First-principles data

When orthorhombic Cs₂PtBr₃F₃ [Fmm2, no. 42] is calculated with PET-MAD-S 1.6 (machine-learned potential) (remark: without LO-TO splitting), the highest optical phonon frequency at Γ is 538 cm^-1.
We ran EAM (force field) on MoAl2 [P4/mmm] (remark: without LO-TO splitting) and found that its highest optical phonon frequency at Γ is 257 cm^-1.
We ran PET-OMAD-S (machine-learned potential) on AlH3 [R-3c] (+1% uniaxial strain along [0001]) (remark: without LO-TO splitting) and found that its highest optical phonon frequency at Γ is 1924 cm^-1.
When monoclinic Y₄PO₄Cl [C2/m, no. 12] is calculated with SevenNet-l3i5 (machine-learned potential) (remark: without LO-TO splitting), the highest optical phonon frequency at Γ is 546 cm^-1.
When SrCa3F8 [Pm-3m] (+3% uniaxial strain along [111], other dimensions held) is calculated with GGA-PBEsol (remark: without LO-TO splitting), the highest optical phonon frequency at Γ is 380 cm^-1.
We ran GGA-PBEsol on tetragonal GaSbP₂ [P4̄m2, no. 115] (remark: without LO-TO splitting) and found that its highest optical phonon frequency at Γ is 308 cm^-1.
We ran MACE-MPA-0 (machine-learned potential) on orthorhombic SnHfSi₂O₈ [Imm2, no. 44] (remark: without LO-TO splitting) and found that its highest optical phonon frequency at Γ is 872 cm^-1.
When α-tin monoxide [P4/nmm, no. 129] is calculated with PBEsol+D3(BJ) (remark: without LO-TO splitting), the highest optical phonon frequency at Γ is 478 cm^-1.
We ran GGA-PBEsol on a free-standing 2D crystal of Pd₅AlI₂ (+1.5% uniaxial strain in its plane, at right angles to a shortest lattice vector) (remark: without LO-TO splitting) and found that its highest optical phonon frequency at Γ is 266 cm^-1.
When unstrained P (orthorhombic A17 black phosphorus, Cmce) is measured, the highest zone-centre phonon is 467 cm⁻¹ (Raman). We ran LDA on orthorhombic phosphorus (P) [Cmce, no. 64] (+1% biaxial strain in the (010) plane, other dimensions held) (remark: without LO-TO splitting) and found that its highest optical phonon frequency at Γ is 440 cm^-1.
When trigonal ZrPtS₄ [P3m1, no. 156] is calculated with MACE-MPA-0+D3(BJ) (machine-learned potential) (remark: without LO-TO splitting), the highest optical phonon frequency at Γ is 339 cm^-1.
When In4PAsSb2 [P3m1] is calculated with GGA-PBE (remark: without LO-TO splitting), the highest optical phonon frequency at Γ is 286 cm^-1.
We ran GGA-PBEsol on tetragonal ordered W₀.₅Mo₀.₅O₃ [P4cc, no. 103] (-1.5% biaxial strain in the (100) plane, other dimensions held) (remark: without LO-TO splitting) and found that its highest optical phonon frequency at Γ is 1044 cm^-1.
We ran r2SCAN+D3(BJ)-ATM on orthorhombic KLiAu₂S₂ [Amm2, no. 38] (+0.8% biaxial strain in the (001) plane) (remark: without LO-TO splitting) and found that its highest optical phonon frequency at Γ is 337 cm^-1.
We ran GGA-PBEsol on Al5InN6 [P31m] (remark: without LO-TO splitting) and found that its highest optical phonon frequency at Γ is 751 cm^-1.
We ran LDA on trigonal NiZnSn₂ [P3̄m1, no. 164] (-1% biaxial strain in the (0001) plane) (remark: without LO-TO splitting) and found that its highest optical phonon frequency at Γ is 252 cm^-1.
We ran CHGNet 0.3.0 (machine-learned potential) on cubic iridium monosilicide (IrSi) [P2₁3, no. 198] (+0.5% uniaxial strain along [001]) (remark: without LO-TO splitting) and found that its highest optical phonon frequency at Γ is 224 cm^-1.
We ran PET-OMat-S (machine-learned potential) on NiCuZn2 [Pmmm] (remark: without LO-TO splitting) and found that its highest optical phonon frequency at Γ is 234 cm^-1.
We ran GGA-PBE on CsCl-type ScAg (remark: without LO-TO splitting) and found that its highest optical phonon frequency at Γ is 158 cm^-1.
When monoclinic SnGeSi₂O₈ [P2/m, no. 10] (+3% uniaxial strain along [010], other dimensions held) is calculated with GGA-PBE (remark: without LO-TO splitting), the highest optical phonon frequency at Γ is 829 cm^-1.
In experiments on C (Fmmm), the highest zone-centre phonon is 1584 cm⁻¹ (nanostructure, Raman). We ran GFN1-xTB (tight binding) on orthorhombic carbon (C) [Fmmm, no. 69] (+1.5% shear strain between [010] and [001]) (remark: without LO-TO splitting) and found that its highest optical phonon frequency at Γ is 1501 cm^-1.
When trigonal Cu₂InGaO₄ [P3̄m1, no. 164] (+1.2% biaxial strain in the (0001) plane) is calculated with MACE-MPA-0 (machine-learned potential) (remark: without LO-TO splitting), the highest optical phonon frequency at Γ is 655 cm^-1.
We ran PET-OMAD-S (machine-learned potential) on W2NbGe2Si4 [C2/m] (remark: without LO-TO splitting) and found that its highest optical phonon frequency at Γ is 374 cm^-1.
We ran PET-OMAD-S+D3(BJ) (machine-learned potential) on ScSbSe2Te [R3m] (remark: without LO-TO splitting) and found that its highest optical phonon frequency at Γ is 261 cm^-1.